Computed values

ordered Mg₀.₇₅Zn₀.₂₅O (space group R3̄m), -0.8% uniaxial strain along [1-100] / hybrid DFT (HSE06) / theoretical minimum direct energy gap 5.227 eV
CuTi₂ZrO (space group I4/mcm) / hybrid DFT (HSE06) / theoretical band gap 0.0 eV
PdAu (space group I4₁/amd), on the lattice of AuCu / hybrid DFT (HSE06) (remark: without LO-TO splitting) / highest phonon wavenumber at q = 0 (without LO–TO splitting) 214 cm^-1
Al₃ZnSc₂ (space group P6₃/mmc) / PET-OMAD-S (machine-learned potential) / heat of formation -0.5 eV per atom
Cu₃AgO₂ (space group P2) / DFT (r2SCAN) / conduction-band effective mass 1.65 mₑ
MgLi₂Cl₄ (space group Cmmm) / hybrid DFT (HSE06) / conduction-band effective mass 0.40 mₑ
Ni₆SiAs (space group P4/mmm), on the lattice of Ni6SiSb / r2SCAN+rVV10 (remark: doubtful: the average over energy may be far from the value at the Fermi level itself, and can even change the other way) / average DOS within approximately ±0.2 eV of the Fermi level 0.667 states/eV per atom
Ru₂AlSc (space group Fm3̄m) / DFT (PBEsol) / average DOS within approximately ±0.4 eV of the Fermi level 0.935 states/eV per atom / Hill shear modulus 77.15 GPa / E_Hill 203.0 GPa / maximum zone-centre vibrational frequency of the computational cell 308.6 cm^-1 / mixing enthalpy with respect to Pm3̄m ScRu and Pm3̄m AlRu 27.08 meV/atom / Poisson's ratio (Hill) 0.315
ZnAg₂SiS₃Se (space group Cm), on the lattice of Ag2CdSiS3Se / LAK / theoretical band gap 1.3 eV
CuScSe₂ (space group R3̄m) / DFT (r2SCAN) / heat of formation -1.2 eV per atom
Nb2PtAu (space group Cmmm) / hybrid DFT (HSE06) (remark: doubtful: it includes the strain energy of another functional's geometry) / heat of formation -0.4 eV per atom
Al₄Ga₂N₅P (space group P3m1) / DFT (r2SCAN) / a-axis length 3.233 angstrom / unit-cell edge length c 15.97 angstrom / density 4.003 g/cm^3 / ⟨dNN⟩ 1.935 angstrom / shortest N nearest-neighbour distance 1.887 angstrom / longest N–neighbour distance in the first coordination sphere 1.970 angstrom
Li₂SOH₂ (space group Pmn2₁) / hybrid DFT (HSE06) / theoretical band gap 4.5 eV
TiNbGa2 (space group P4/mmm) / DFT (PBEsol) / atomic volume 15 Å3/atom
PdMo₄Si₅ (space group P4/mmm) / MS-B86bl / average DOS within approximately ±0.2 eV of the Fermi level 0.771 states/eV per atom
Ag₃RbTe₂ (space group P3̄m1), -0.8% biaxial strain in the (0001) plane / MACE-MPA-0 (machine-learned potential) (remark: doubtful: it relaxed to a cell whose proportions differ from the given one's by over 8%) / atomic volume 38 Å3/atom [experiment: unstrained Ag3RbTe2 (C2/m): volume 28.47 Å³/atom (diffraction)]
Tl₂Cu₂STe₃ (space group C2) / DFT (PBEsol) (remark: without LO-TO splitting) / highest phonon wavenumber at q = 0 (without LO–TO splitting) 305 cm^-1
W₂VCN₂ (space group Amm2) / hybrid DFT (HSE06) / theoretical band gap 0.0 eV
Zn4Hg2Se4TeS (space group Cm) / Stillinger-Weber (force field) (remark: without LO-TO splitting) / highest phonon wavenumber at q = 0 (without LO–TO splitting) 411 cm^-1
ThLi₂Br₆ (space group P3̄1m) / optB88-vdW / theoretical minimum direct energy gap 3.889 eV
PtSrSi₃ (space group I4mm), at 5 GPa / DFT (PBEsol) / average DOS within approximately ±0.2 eV of the Fermi level 0.278 states/eV per atom
Al₂GaSc₂N₅ (space group R3m) / DFT (PBEsol) / θD^el 868.2 K
InAlO2 (space group P63/mmc) / DFT (PBEsol) / atomic volume 12 Å3/atom
LaFClI (space group R3m) / PET-MAD-S 1.6+D3(BJ) (machine-learned potential) / C44 6.06 GPa / Poisson's ratio (Hill) 0.279